Simulation summary

Lu3ScAu4Sn4 (space group P-43m) by PET-OMAD-S (machine-learned potential) → Hill shear modulus 40.20 GPa, VRH Young's modulus 105.0 GPa, highest zone-center phonon frequency of the computed cell 206.7 cm⁻¹, energy of mixing ΔE_mix (reference states: ScAuSn and LuAuSn, both in space group F-43m) 5.024 meV/atom, ν_VRH 0.306, isotropic aggregate VP 3.629 km/s
B1 AlN by vdW-DF2 → Hill shear modulus 179.5 GPa, VRH Young's modulus 418.9 GPa, elastic stiffness c11 325.8 GPa, elastic stiffness c12 151.4 GPa, elastic stiffness c44 289.9 GPa, ν_VRH 0.167; vs measured: AlN (P63mc): shear modulus 130 GPa, Young's modulus 308 GPa (298 K), Poisson's ratio 0.238 (ceramic)
InGaAl2Sb4 (space group I-42m) by PET-OMat-S (machine-learned potential) → Hill shear modulus 25.10 GPa, VRH Young's modulus 63.58 GPa, highest zone-center phonon frequency of the computed cell 304.6 cm⁻¹, energy of mixing ΔE_mix (reference states: InAlSb2 and GaAlSb2, both in space group P-4m2) 0.710 meV/atom, ν_VRH 0.267, empirical Vickers hardness estimate 3.790 GPa
InGa3Se2S2 (space group P3m1) by PET-OMat-S+D3(BJ) (machine-learned potential) → Hill shear modulus 16.99 GPa, VRH Young's modulus 42.73 GPa, highest zone-center phonon frequency of the computed cell 326.6 cm⁻¹, energy of mixing ΔE_mix (reference states: In2SeS and Ga2SeS, both in space group P-6m2) 26.22 meV/atom, ν_VRH 0.257
luzonite AlGa3As4 by PBEsol → Hill shear modulus 41.17 GPa, VRH Young's modulus 103.6 GPa, energy of mixing ΔE_mix (reference states: AlAs and GaAs, both in space group F-43m) 2.479 meV/atom, ν_VRH 0.258, empirical Vickers hardness estimate 6.216 GPa, isotropic aggregate VP 5.112 km/s
HfZr3Si3Ge (space group Pm) by PET-OMAD-S (machine-learned potential) → Hill shear modulus 84.12 GPa, VRH Young's modulus 208.7 GPa, highest zone-center phonon frequency of the computed cell 387.9 cm⁻¹, ν_VRH 0.240, isotropic aggregate VP 5.819 km/s, S-wave velocity of the polycrystalline material 3.403 km/s
cubic perovskite CaSnO3 by r2SCAN → Hill shear modulus 95.96 GPa, VRH Young's modulus 242.9 GPa, elastic stiffness c11 342.1 GPa, elastic stiffness c12 88.11 GPa, elastic stiffness c44 79.47 GPa, ν_VRH 0.266; vs measured: CaSnO3 (Pnma): shear modulus 89.3 GPa (powder, ultrasonic interferometry)
Al3GaSbAs3 (space group R3m) by PET-OMat-S (machine-learned potential) → Hill shear modulus 36.14 GPa, VRH Young's modulus 90.12 GPa, highest zone-center phonon frequency of the computed cell 357.4 cm⁻¹, energy of mixing ΔE_mix (reference states: Al4SbAs3 and Ga4SbAs3, both in space group P-43m) 0.727 meV/atom, ν_VRH 0.247, empirical Vickers hardness estimate 5.457 GPa
TiNbO4 (space group P-421m) by PBE → Hill shear modulus 94.19 GPa, VRH Young's modulus 245.3 GPa, elastic stiffness c11 267.1 GPa, elastic stiffness c12 185.9 GPa, elastic stiffness c13 147.2 GPa, elastic stiffness c33 374.8 GPa
MoGeSi (space group Pmn21) by PET-OMat-S (machine-learned potential) → Hill shear modulus 108.3 GPa, VRH Young's modulus 266.6 GPa
PdNi (space group C2/m) by MACE-MPA-0 (machine-learned potential) → Hill shear modulus 51.44 GPa, VRH Young's modulus 140.1 GPa, ν_VRH 0.361, isotropic aggregate VP 4.792 km/s, S-wave velocity of the polycrystalline material 2.233 km/s, Debye characteristic temperature from elastic data 316.0 K
MgZnGa4O8 (space group F-43m) by GFN1-xTB (tight binding) → Hill shear modulus 37.73 GPa, VRH Young's modulus 100.1 GPa, highest zone-center phonon frequency of the computed cell 522.6 cm⁻¹, energy of mixing ΔE_mix (reference states: MgGa2O4 and ZnGa2O4, both in space group Fd-3m) -6.128 meV/atom, ν_VRH 0.327, isotropic aggregate VP 5.313 km/s
Bi2BrI5 (space group Cm) by PET-OMat-S+D3(BJ) (machine-learned potential) → Hill shear modulus 5.71 GPa, VRH Young's modulus 14.44 GPa, ν_VRH 0.264
PdNiGe2 (space group Pmn2_1) by PET-OMat-S (machine-learned potential) → Hill shear modulus 43.08 GPa, VRH Young's modulus 115.7 GPa
Se3S (space group Im-3m) by PET-OMat-S (machine-learned potential) → Hill shear modulus 7.59 GPa, VRH Young's modulus 21.91 GPa, ν_VRH 0.444
Fe2CoNi (space group P4/mmm) by EAM (force field) → Hill shear modulus 54.22 GPa, VRH Young's modulus 145.8 GPa, elastic stiffness c11 177.3 GPa, elastic stiffness c12 145.8 GPa, elastic stiffness c13 146.4 GPa, elastic stiffness c33 177.9 GPa